First-principles data

tetragonal S1 V2 (space group P4/nmm, no. 129) / r2SCAN+rVV10 / DOS within ~0.2 eV of E<sub>F</sub> 0.682 states/eV per atom
full-Heusler HfPd<sub>2</sub>Sn, +0.8% equibiaxial strain in (001) / PBEsol (remark: without LO-TO splitting) / top zone-centre optical mode 151 cm^-1
tetragonal Ba2 S2 Se2 Zr1 (space group I4/mmm, no. 139) / PET-OMat-S (machine-learned potential) (remark: without LO-TO splitting) / top zone-centre optical mode 319 cm^-1
YIrAl (space group P-62m) / PET-OMAD-S (machine-learned potential) / lowest zone-centre optic mode frequency (negative when imaginary) 72.45 cm^-1
L12 FePd<sub>3</sub>, +1.5% equibiaxial strain in (110) / LDA / magnetic moment per atom 1.05 Bohr magnetons per atom; vs experimental value: unstrained FePd3 (Pm-3m): saturation moment per atom = 1.09 μB (experimental moment per formula unit)
PtAg5 (space group Cmmm) / PET-OMat-S (machine-learned potential) / B<sub>0</sub> 104 GPa
α-ThSi2-type LaGe<sub>2</sub> / MACE-MPA-0 (machine-learned potential) / average volume per atom 24.4 Å3/atom
monoclinic Ca5 S6 Sr1 (space group C2/m, no. 12) / HSE06 / average volume per atom 23.9 Å3/atom